Benchmark for corundum-type Ga2O3

Electronic dielectric constant
- calculated, r²SCAN+D3(BJ)-ATM: 4.005
- calculated, PBE: 4.487
- calculated, r²SCAN with independent particles and HSE06's gap: 3.68
- calculated, r²SCAN shifted to the HSE06 gap: 3.68
- calculated, r²SCAN+D4: 4.006
- calculated, HLE16: 3.667
- calculated, HSE06: 3.84
- calculated, r2SCAN: 4.01
- calculated, HSE06 with independent particles, by independent particles on HSE06's bands: 3.56
- calculated, LDA: 4.249
- calculated, PBE0: 3.83
- calculated, r²SCANh: 3.83
- calculated, PBEsol: 4.373
- experiment: 3.69 (α, corundum)

Thermal expansion at 300 K
- calculated, PET-OMAD-S (machine-learned potential): 7.345 10⁻⁶/K
- calculated, r2SCAN: 6.513 10⁻⁶/K
- calculated, fully quasi-harmonic phonons in HSE06 (with r²SCAN's k-mesh correction): 7.2 10⁻⁶/K
- calculated, first-order quasi-harmonic phonons in HSE06 (with r²SCAN's k-mesh correction): 7 10⁻⁶/K
- calculated, PBEsol: 6.998 10⁻⁶/K
- experiment: 9.347 10⁻⁶/K (along c, 273 K, constant)
- experiment: 11 10⁻⁶/K (α (corundum), powder, along c)

Direct gap
- calculated, PBE0: 5.61 eV
- calculated, optB86b-vdW: 3.02 eV
- calculated, B3LYP: 4.85 eV
- calculated, PBE: 2.67 eV
- calculated, GW (G0W0@PBE): 4.75 eV
- calculated, LAK: 4.08 eV
- calculated, mBJ: 4.75 eV
- calculated, GW (G0W0@r²SCAN): 5.49 eV
- calculated, r²SCANh: 4.83 eV
- calculated, r2SCAN: 3.72 eV
- calculated, HSE06: 4.87 eV
- calculated, GW (G0W0@PBEsol): 4.79 eV
- calculated, WC: 2.91 eV
- calculated, r²SCAN+U: 3.81 eV
- experiment: 5.3 eV (smallest direct gap, α (corundum))